First-principles data

Formula & Space group & System & Functional & Remark & Result & experiment \\
\hline
Mn$_{6}$AgZnN$_{2}$ & P4/mmm, No. 123 & +1% uniaxial strain along [110] & SevenNet-0 (machine-learned potential) & - & cell volume per atom 12.1 Å³/atom & - \\
Pb2SnTiO6 & P4mm & +1% biaxial strain in the (001) plane & PBEsol & - & elastic strain energy 1.933 meV/atom; direction-averaged in-plane stress σ$_{ip}$ (positive for tension) 2.369 GPa & - \\
ReRu & P3m1 & -3% biaxial strain in the (0001) plane & PBEsol & - & DOS within ~0.2 eV of E$_{F}$ 0.744 states/eV per atom; elastic strain energy 67.79 meV/atom; direction-averaged in-plane stress σ$_{ip}$ (positive for tension) -27.80 GPa & - \\
In3GaSe3S & P3m1 & at 4 GPa & LDA & - & calculated VBM–CBM gap 0.45 eV & - \\
pyrite-type GeO$_{2}$ & - & at 12 GPa & rigid-ion Morse (force field) & - & cell volume per atom 8.6 Å³/atom & GeO2 (P42/mnm) at ambient pressure: volume = 9.22 Å³/atom (diffraction) \\
Ba6SnPbO2 & Fm-3m & - & SevenNet-0 (machine-learned potential) & - & bulk elastic modulus 42 GPa & - \\
GaAl3Se4 & I-42m & - & PW91 & doubtful: it includes the strain energy of another functional's geometry & ΔE$_{f}$ -0.38 eV per atom & - \\
rutile TiO$_{2}$ & - & -1.2% biaxial strain in the (001) plane & PET-OMat-S (machine-learned potential) & - & elastic strain energy 3.240 meV/atom; direction-averaged in-plane stress σ$_{ip}$ (positive for tension) -4.085 GPa & - \\
Nb$_{2}$WMoO$_{8}$ & Cmm2, No. 35 & - & PBE & - & ΔE$_{f}$ -2.19 eV per atom & - \\
zinc-blende AlN & - & +2.25% biaxial strain in the (111) plane, other dimensions held & PBEsol & without LO-TO splitting & ω$_{max}$(Γ) 623 cm-1 & AlN (F-43m): highest zone-centre phonon = 646 cm⁻¹ (film, infrared spectroscopic ellipsometry) \\
BaSrHf2O6 & P4/mmm & - & PBE & - & effective mass of electrons 0.46 m₀ & - \\
ZrTi$_{2}$MoN$_{4}$ & R3m, No. 160 & +1.12% shear strain between [0001] and [1-100] & PBE & - & calculated VBM–CBM gap 0.00 eV & - \\
alpha-Si$_{3}$N$_{4}$ & - & - & HSE06@PBE & - & calculated VBM–CBM gap 6.13 eV & optical gap = 5.6 eV (powder, diffuse reflectance edge) \\
HfVN$_{2}$ & P4/mmm, No. 123 & spins alternating (100) planes & PBEsol & - & cell volume per atom 10.2 Å³/atom & - \\
alpha-CoI2 & P-3m1 & - & LDA & not the ground state & net magnetic moment μ 0.33 μ_B/atom & - \\
Fe$_{3}$Co$_{4}$Ni & Amm2, No. 38 & - & revPBE & - & DOS within ~0.2 eV of E$_{F}$ 0.913 states/eV per atom; spin polarization near E$_{F}$ -62.06 %; largest local magnetic moment (spin contribution) 2.543 μ_B & - \\
wurtzite InAs & P63mc & - & PBE & - & min. optical phonon freq. at Γ (imag. as negative) 39.67 cm-1 & - \\
Hf$_{2}$TiWN$_{4}$ & P2/m, No. 10 & - & PBEsol & - & DOS within ~0.2 eV of E$_{F}$ 0.337 states/eV per atom & - \\
Zn$_{2}$NCl & P3m1, No. 156 & +2% biaxial strain in the (0001) plane & LDA & - & min. optical phonon freq. at Γ (imag. as negative) 77.72 cm-1 & - \\
Sn2SSe & Pmm2 & -0.75% uniaxial strain along [001] & PBE & - & elastic strain energy 0.192 meV/atom; σ (uniaxial, tension positive) -0.277 GPa & - \\
PbVCSn & Pmm2 & - & r2SCAN+rVV10 & doubtful & Fermi velocity averaged over the Fermi surface 3.276 10⁵ m/s & - \\
F2LuSe2Y & R-3m & +1.6% isotropic strain within the (0001) plane & PBE & - & ε$_{s}$ 19.3 & - \\
Ruddlesden-Popper Sr$_{2}$ZrO$_{4}$ & I4/mmm, No. 139 & - & PBEsol & - & lattice constant a 4.108 Å; unit cell dimension c 12.68 Å; ρ$_{calc}$ 5.130 g cm⁻³; average nearest-neighbor distance 2.160 Å & - \\
Ta2O5 & Pmmn & +1.5% biaxial strain in the (100) plane & PBE & - & direction-averaged hole mass m$_{h}$ (harmonic mean) 2.586 m₀; elastic strain energy 5.981 meV/atom; direction-averaged in-plane stress σ$_{ip}$ (positive for tension) 4.556 GPa & - \\